Computed values

compound & space group & case & lab value & functional & calculated band gap [eV] \\
\hline
MgTaSb & P4/nmm & on the lattice of MgHfSb & - & DFT (r2SCAN) & 0.00 \\
rhombohedral VTa3Nb2 & R-3m, no. 166 & - & - & r²SCAN+D3(BJ)-ATM & 0.00 \\
hexagonal PdCeP & P63/mmc, no. 194 & - & - & HISS & 0.00 \\
monoclinic ordered CsSnBr0.5Cl2.5 & Cm, no. 8 & - & - & evGW0@r²SCAN & 4.51 \\
Hf4Se7S & Cm & - & - & DD-r²SCANH+SOC & 1.07 \\
orthorhombic Ga2Ru & Fddd, no. 70 & at 4.5 GPa & Ga2Ru (Fddd) at ambient pressure: band gap = 0.42 eV & revPBE0 & 1.26 \\
Sc2AsPO6 & R3m & - & - & DD-RSH-CAM & 6.52 \\
monoclinic Zr3Mg2SrN6 & C2/m, no. 12 & - & - & DFT-PBEsol & 0.71 \\
chalcopyrite silver thioaluminate & I-42d, no. 122 & -2% uniaxial strain along [001] & unstrained AgAlS2 (I-42d): band gap = 3.13 eV (single crystal, room-temperature gap) & DD-PBE0 & 3.40 \\
orthorhombic In3P2As & Pmm2, no. 25 & - & - & mBJ & 1.13 \\
hexagonal In2Ni3Ge & P6/mmm, no. 191 & - & - & AM05 & 0.00 \\
trigonal silver aluminium diselenide & P3m1, no. 156 & -0.5% biaxial strain in the (0001) plane & unstrained AgAlSe2 (I-42d): band gap = 2.55 eV & hybrid DFT (HSE06) & 1.85 \\